DFT results

formula	symmetry	system	method	remark	result	experimental value
SrMgZn	P-6m2	Al substituting for Zn, 1 in 12	HSE06 hybrid DFT	-	DOS near E_F (about ±0.4 eV) 0.635 states/eV per atom	-
ilmenite-type MgGeO3	R-3	indium dopant on a magnesium site, sublattice concentration 1/8	mTASK	-	calculated widest band gap in the vicinity of the Fermi level 5.264 eV; calculated E_LUMO − E_HOMO 0.000 eV	undoped MgGeO3 (Pbca): optical gap 5.68 eV (polycrystal, 295 K, diffuse reflectance)
orthorhombic PdSrSe2	Cmcm	-	r2SCAN meta-GGA	-	V/N 26.3 Å³ per atom	-
(010) monoclinic Fe2ScYCGe2 surface	Cm	thickness t = 5.8 Å	HSE03	-	DOS near E_F (about ±0.2 eV) 0.473 states/eV per atom; spin polarization ratio near the Fermi energy 13.57 %; largest local magnetic moment (spin contribution) 2.370 μ_B	-
tetragonal CdK2GeSe4	I-42m	-	r2SCAN meta-GGA	-	m_e* 0.49 m0	-
monoclinic AuCaSrN	P21/m	lead dopant on a calcium site, sublattice concentration 1/8	DFT (PBEsol)	doubtful: the moment doesn't fit the electron count, so bands are partly filled on this k-mesh	total spin magnetic moment of the cell 0.882 μ_B; largest local magnetic moment (spin contribution) 0.240 μ_B	-
monoclinic Cu4Sb4SeS3Te4	Pm	-	rev-vdW-DF2	-	ρ_calc 5.950 g/cm³; ⟨d_NN⟩ 2.648 Å; a-axis length 7.155 Å; length of lattice vector b 4.143 Å; unit-cell edge length c 13.65 Å; β angle of the conventional unit cell 100.1 degrees	-
cubic Co2CuO4	Fd-3m	neutral cobalt vacancy, 28-atom simulation cell, with respect to the elemental phases	r²SCAN+rVV10	doubtful: it includes the strain energy of another functional's geometry	formation enthalpy 3.99 eV	-
monoclinic ZnCsBr3	C2/m	-	PET-MAD-S 1.6 (machine-learned potential)	-	lowest ω_opt(Γ) (< 0 if imaginary) 21.84 cm^-1	-
Cu7In	Fm-3m	Fe substituting for Cu (next to 10 Cu and 2 In), 1 in 28	r2SCAN meta-GGA	doubtful	total spin magnetic moment of the cell 2.871 μ_B	-
(001) alpha-VAgO3 surface	-	thickness t = 5.3 Å	HISS	-	VBM depth below vacuum 8.52 eV	-
OsAl2	I4/mmm	(001) surface, 8.3 Å film	HSE12	doubtful: it includes the strain energy of another functional's geometry	surface energy γ 2.29 J m-2	-